Simulation summary

WMo (Cmme), +0.8% biaxial strain in the (001) plane | DFT-PBEsol (remark: without LO-TO splitting) | highest optical phonon frequency at Γ: 257 cm-1
In2O (Pn-3m) | DFT-PBEsol (remark: without LO-TO splitting) | highest optical phonon frequency at Γ: 320 cm-1
rock-salt VO (Fm-3m) | DFT-r2SCAN (remark: without LO-TO splitting) | highest optical phonon frequency at Γ: 316 cm-1
rhombohedral ordered In₀.₅Ga₁.₅O₃ (R3) | PET-OMAD-S (machine-learned potential) (remark: without LO-TO splitting) | highest optical phonon frequency at Γ: 644 cm-1
BiSbSe3, sheet | PET-MAD-S 1.6+D3(BJ) (machine-learned potential) (remark: without LO-TO splitting) | highest optical phonon frequency at Γ: 206 cm-1
tetragonal Al₂Ga₃InN₆ (P4̄m2), -2.25% (110) biaxial strain | DFT-PBE (remark: without LO-TO splitting) | highest optical phonon frequency at Γ: 759 cm-1
monoclinic PtZrS₄ (C2/m), under uniaxial strain of +1.6% in the [001] direction | PET-OMAD-S+D3(BJ) (machine-learned potential) (remark: without LO-TO splitting) | highest optical phonon frequency at Γ: 352 cm-1
trigonal AlGa₂As₃ (P3m1) | DFT (LDA) (remark: without LO-TO splitting) | highest optical phonon frequency at Γ: 369 cm-1
orthorhombic Fe₄Na₄PAs₃ (Pmm2) | PET-OMat-S (machine-learned potential) (remark: without LO-TO splitting) | highest optical phonon frequency at Γ: 367 cm-1
rock-salt InN (Fm-3m), on the lattice of ScN | MACE-MPA-0 (machine-learned potential) (remark: without LO-TO splitting) | highest optical phonon frequency at Γ: 348 cm-1 [measured: InN (F-43m): highest zone-centre phonon = 457 cm⁻¹ (film, Raman scattering)]
Ga2AlP3 (I-4m2), +1.5% biaxial strain in the (001) plane, other dimensions held | GFN1-xTB (tight binding) (remark: without LO-TO splitting) | highest optical phonon frequency at Γ: 368 cm-1
α-LiAlO2 (R-3m), -0.5% uniaxial strain along [0001] | rigid-ion Morse (force field) (remark: without LO-TO splitting) | highest optical phonon frequency at Γ: 852 cm-1
rhombohedral ordered SbTe₀.₅Se₀.₅ (R3̄m) | SevenNet-0 (machine-learned potential) (remark: doubtful: it relaxed to a cell whose proportions differ from the given one's by over 8%; without LO-TO splitting) | highest optical phonon frequency at Γ: 109 cm-1
PdAg4Cd2Au (R-3m) | MACE-MPA-0 (machine-learned potential) (remark: without LO-TO splitting) | highest optical phonon frequency at Γ: 139 cm-1
Cu2ZrSb2 (P-3m1) | PET-OMAD-S (machine-learned potential) (remark: without LO-TO splitting) | highest optical phonon frequency at Γ: 227 cm-1
trigonal LaZnKH₆ (P3m1) | DFT-PBEsol (remark: without LO-TO splitting) | highest optical phonon frequency at Γ: 1306 cm-1